Simulation summary

| Crystal | Space group | System | experiment | Theory | Remark | Result |
|---|---|---|---|---|---|---|
| Sn3Pb5O8 | Cm | - | - | MACE-MPA-0 (machine-learned potential) | without LO-TO splitting | highest Γ-point phonon frequency 441 cm^-1 |
| C5H8Cl8Nb2O5 | P21/c | - | - | HSE06+D3(BJ) | - | calculated E_gap 3.55 eV |
| ScAl3BN5 | R3m | - | - | TASK | - | calculated Eg (direct) 4.110 eV |
| Nb₄Pd₃ | P6/mmm | - | - | r²SCAN | - | single-crystal elastic constant C33 386.3 GPa; single-crystal elastic constant C44 76.13 GPa; Hill-averaged Poisson ratio 0.284; aggregate compressional wave velocity VP 5.921 km/s; polycrystalline transverse sound velocity 3.251 km/s; θD from the mean sound velocity 422.4 K |
| Nb₂S₃Te | - | atomically thin sheet, uniaxially strained by +0.8% along a shortest lattice vector | - | r²SCAN+rVV10 | doubtful | electron work function 5.96 eV |
| AlGaMn₂ | P4/mmm | - | - | SevenNet-l3i5 (machine-learned potential) | - | arithmetic mean of the Voigt and Reuss shear moduli 54.91 GPa; Hill-averaged Young's modulus 143.3 GPa; single-crystal elastic constant C11 190.7 GPa; single-crystal elastic constant C12 100.6 GPa; single-crystal elastic constant C13 97.41 GPa; single-crystal elastic constant C33 141.9 GPa |
| Heusler Co₂GaMn | Fm-3m | - | - | PBEsol | - | orbital contribution to the magnetic moment of the most magnetic element 0.017 μB |
| GeSi₅Ti₃ | C2 | - | - | PBEsol | - | near-Fermi-level density of states (DOS, window half-width ≈ 0.2 eV) 0.420 states/eV per atom; arithmetic mean of the Voigt and Reuss shear moduli 120.3 GPa; Hill-averaged Young's modulus 284.7 GPa; Hill-averaged Poisson ratio 0.183; aggregate compressional wave velocity VP 8.149 km/s; polycrystalline transverse sound velocity 5.076 km/s |
| Pd₃SSe₄Zr | P3m1 | - | - | r²SCAN+rVV10 | - | volume 19.5 Å³ per atom |
| LuO₆SbZn₂ | R3 | - | - | PBEsol | - | θD from the mean sound velocity 448.6 K |
| Fe₃Ge | Pm-3m | (001) plane strained biaxially by +1% | unstrained Fe3Ge (Pm-3m): ordered moment = 2.2 μB (for Fe, magnetization and Mossbauer spectroscopy) | r²SCAN | - | near-Fermi-level density of states (DOS, window half-width ≈ 0.2 eV) 0.394 states/eV per atom; mean magnitude of the group velocity on the Fermi surface 5.302 10⁵ m/s; spin polarization near the Fermi level 5.79 %; maximum atom-resolved spin moment 2.725 μB; energy difference ΔE with respect to the unstrained lattice 1.245 meV/atom; ⟨σ∥⟩ (tension positive) 1.623 GPa |
| CoMn₅ | P-62m | - | - | r²SCAN-L | doubtful: it includes the strain energy of another functional's geometry | ΔEf 0.11 eV per atom |